Computed values

Q: What does LDA give for gallium at the silicon position (next to 3 N and 1 O) in BaSi₆N₈O [#8] (1 in every 12 substituted) (remark: doubtful)?
A: The cell spin magnetic moment is 0.397 μ_B and the largest atomic spin magnetic moment is 0.034 μ_B.

Q: What does BLYP give for MoCoSi [#216]?
A: The largest atomic spin magnetic moment is 0.464 μ_B.

Task: estimate the MACE-MPA-0 (machine-learned potential) result for fergusonite YNbO4 [C2/c].
Answer: volume 12.9 Å³/atom
When it is measured, the volume is 12.36 Å³/atom (diffraction).

Task: estimate the PW91 result for IrPtSi₂ (010) [#11] (3.6-Å-thick slab).
Answer: theoretical band gap 0.00 eV

Task: estimate the r2SCAN result for chalcostibite copper antimony disulfide (100) (15.0-Å-thick slab).
Answer: surface energy σ 0.48 J/m^2

Q: What does r2SCAN give for zirconium at the hafnium position in HfMoC₂ [#164] (1 in every 9 substituted)?
A: The near-Fermi-level density of states (DOS, window half-width ≈ 0.4 eV) is 0.338 states/eV per atom.

Q: What does LDA give for antimony at the molybdenum position in WMoS₄ [#187] (1-in-4 doping, with -3% equibiaxial strain parallel to (0001)) (remark: doubtful)?
A: The cell spin magnetic moment is 0.276 μ_B and the largest atomic spin magnetic moment is 0.053 μ_B.

Task: estimate the PBE result for KInS₂ (110) [#122] (7.6-Å-thick slab).
Answer: theoretical lowest direct band-gap energy E_dir 2.145 eV

Task: estimate the PBE result for an isolated sheet of TaVSn₂S₈ (remark: doubtful: it includes the strain energy of another functional's geometry).
Answer: E_mix (reference: VSnS₄ and TaSnS₄ sheets of the same type) -15.90 meV per atom

Q: What does PBEsol give for a (111) slab of ruthenium metal (Ru) [#225] (6.5-Å-thick slab)?
A: The surface energy σ is 2.64 J/m^2.

Q: What does PET-MAD-S 1.6 (machine-learned potential) give for molybdenum at the titanium position in Hf₂ZrTi₂N₅ [#12] (1 in every 6 substituted)?
A: The substitutional energy is 3.11 eV.

Q: What does r2SCAN give for IrCu (110) [#123] (3.8-Å-thick slab)?
A: The workfunction is 5.22 eV.

Q: What does SCAN give for GaAlN₂ (11-20) [#156] (9.4-Å-thick slab)?
A: The IP is 6.06 eV.

Task: estimate the PBE result for Li substituting for Cd (site 1 of 2) in MgCd2ZnO4 [P3m1] (1 in 8).
Answer: unit-cell parameter a 3.403 Å, lattice parameter c 11.30 Å, ⟨d⟩ from the doped site to its 4 NNs 2.027 Å and relative variation of the volume per atom -2.901 %

Q: What does SevenNet-l3i5 (machine-learned potential) give for TiPtSi₂ (100) [#31] (4.0-Å-thick slab)?
A: The surface energy σ is 1.16 J/m^2.

Q: What does PBE+D3(BJ) give for chalcopyrite silver indium diselenide (110) [#122] (4.4-Å-thick slab)?
A: The EA is 4.05 eV.

Q: What does PBE give for Zr₄TiC₅ (100) [#12] (4.7-Å-thick slab)?
A: The surface energy σ is 3.76 J/m^2.

Q: What does PBE give for SnGe (010) [#44] (7.2 Å slab, dangling bonds saturated with H)?
A: The distance between the slab's top and bottom atomic planes, not counting H is 4.367 Å and the d_min (non-H atoms only) is 2.486 Å.

Task: estimate the r2SCAN result for Y₂Pd₂Pb (100) [#127] (7.7-Å-thick slab).
Answer: workfunction 3.18 eV

Q: What does SevenNet-0 (machine-learned potential) give for the (010) surface of FeSb2 [Pnnm] (16.1 Å film)?
A: The surface energy σ is 0.94 J/m^2.

Task: estimate the LDA result for NaLiGa₂Te₄ [#82].
Answer: theoretical band gap 1.60 eV

Task: estimate the LDA result for Al₂PAs (11-20) [#156] (9.8-Å-thick slab).
Answer: IP 5.76 eV

Task: estimate the PBE result for PtNiSi₂ (100) [#31] (5.2-Å-thick slab).
Answer: near-Fermi-level density of states (DOS, window half-width ≈ 0.2 eV) 0.479 states/eV per atom

Q: What does HSE03 give for antiferrodistortive strontium titanium oxide (100) (8.3-Å-thick slab)?
A: The theoretical band gap is 3.64 eV.
When bulk SrTiO3 (perovskite, I4/mcm) is measured, the band gap is 3.22 eV (single crystal, 8 K, photoluminescence).